First-principles data

- TaGa [Cmcm]: r2SCAN+rVV10 elongation of the equilibrium shape 1, flatness of the equilibrium shape 1.046, share of the equilibrium shape on its main form of face 56 %, mean surface energy of the equilibrium shape 2.09 J/m², formation energy of a 5 nm particle -0.012 eV per atom, sphericity of the equilibrium shape 0.91
- Sr3Cu2Ga3 [C2/m], (201) surface: r2SCAN surface energy 0.74 J/m2
- ruthenium diselenide [Pnnm]: r2SCAN formation energy -0.51 eV/atom [experimental value: RuSe2 (pyrite type, Pa-3): formation enthalpy -161.5 kJ/mol (298 K)]
- Dy2HfO5 [Cmcm]: r2SCAN bulk modulus 158 GPa
- TiGe53 [F-43m]: r2SCAN formation energy 0.03 eV/atom
- Mo2O3 [R-3c]: r2SCAN density 7.62 g/cm³, cohesive energy 5.83 eV/atom, states at Fermi level 0.125 per eV per atom
- TaPt4 [I4/m], (231) surface: r2SCAN surface energy 2.05 J/m2
- AsN9 [P2_1/c]: r2SCAN+rVV10 formation energy 0.63 eV/atom
- Cu2ZnSiTe2S2 [C2]: the study of doping limits (r2SCAN, against HSE06's band edges) n-type doping limit below the conduction-band bottom 1.12 eV, p-type doping limit above the valence-band top 0.11 eV
- T2-MgAl2C2 [P-3m1]: evGW0 calculated band gap 2.86 eV
- Ni3CoO6 [R-3]: r2SCAN formation energy -1.14 eV/atom
- Y4HfN5 [I4/m], F interstitial defect: r2SCAN binding energy of one added F atom 2.78 eV, volume that one added F atom takes up 13.8 Å³, change of the cell's net moment with one F atom added 0.00 μB
- Pt5Cu3 [R-3m], (10-11) surface: r2SCAN surface energy 1.70 J/m2
- Ba3SiS5 [Pnma]: HSE06 calculated band gap 3.82 eV
- BeAl2SiN4 [Pc], ion: Cu, by: interstitial, directions: 1: HSE06 (on a learned potential's structures, which DFT didn't relax again where its forces were small, with any size correction from that potential's own relaxations, and in HSE06's lattice) migration barrier for interstitial Cu along the easiest path, by HSE06 0.632 eV
- CdAlSbTe (010) [Pmm2]: HSE06, as a correction to r2SCAN+rVV10 (remark: from the mean of two faces 0.5 eV apart) ionisation energy by HSE06 4.93 eV, electron affinity by HSE06 at the most stable face 3.91 eV
- Hf2TaC3 [Pnma]: r2SCAN shear modulus 218 GPa, Young's modulus 519 GPa
- ScInTe3 [Cmc2_1], orbitals: In Sc Te: r2SCAN+rVV10 exfoliation energy 16.5 meV/Å², share of In s at the top of a free layer's filled states 0.00 %, share of In p at the top of a free layer's filled states 1 %, share of Sc s at the top of a free layer's filled states 0.00 %, share of Sc d at the top of a free layer's filled states 0.00 %, share of Te s at the top of a free layer's filled states 0.00 %
- Mn5GeSi2 [Amm2], interstitial C: r2SCAN binding energy of one added C atom -0.22 eV, volume that one added C atom takes up -1.9 Å³, change of the cell's net moment with one C atom added -2.3 μB
- Zn3BeO4 [I-42m]: r2SCAN+rVV10 formation energy -1.97 eV/atom
- Hf5O2 (112) [C2/c]: r2SCAN+rVV10 surface energy 2.18 J/m2
- MgSn2O5 [Cmcm]: r2SCAN for the defects, against the other code's G0W0 band edges p-type doping limit above G0W0's valence-band top 2.42 eV, n-type doping limit below G0W0's conduction-band bottom -0.49 eV
- ordered Cd0.25Zn0.75S [P-43m]: a hybrid's calculation of manganese's light (HSE06 ΔSCF on r2SCAN+U's structure, scaled to measurement) energy of Mn²⁺'s emission 2.181 eV
- CoIr2 [Immm]: r2SCAN volume 13.2 Å³/atom